Calculations on CsSn4Bi3 (space group #123) with PET-MAD-S 1.6 (machine-learned potential) (remark: doubtful: it relaxed to a cell whose proportions differ from the given one's by over 8%; without LO-TO splitting) yield a top optical phonon of 145 cm⁻¹. With PET-OMAD-S (machine-learned potential), we obtain for PbZn3Se3Te (space group R3m) (remark: without LO-TO splitting) a top optical phonon of 215 cm⁻¹. Calculations on ZrPtGe (space group #216) with PBEsol (remark: without LO-TO splitting) yield a top optical phonon of 213 cm⁻¹. In experiments on ScVO4 (I41/a), the highest zone-centre phonon is 826.1 cm⁻¹ (powder, Raman). With PET-OMAD-S (machine-learned potential), we obtain for scheelite-type ScVO4 (space group I41/a) (remark: without LO-TO splitting) a top optical phonon of 811 cm⁻¹. Calculations on Ag8SF6 (space group #148) (biaxially strained by +1.5% in the (10-10) plane) with PBEsol (remark: without LO-TO splitting) yield a top optical phonon of 368 cm⁻¹. Calculations on InGa3Te2S2 (space group #156) (under 3 GPa) with r²SCAN+D3(BJ) (remark: without LO-TO splitting) yield a top optical phonon of 320 cm⁻¹. With PET-MAD-S 1.6 (machine-learned potential), we obtain for CuAl2-type AgIn2 (biaxially strained by -2% in the (001) plane) (remark: without LO-TO splitting) a top optical phonon of 161 cm⁻¹. With PET-OMat-S (machine-learned potential), we obtain for BaSrCdAs2 (space group Cmc21) (-3% biaxial strain in the (001) plane) (remark: without LO-TO splitting) a top optical phonon of 180 cm⁻¹.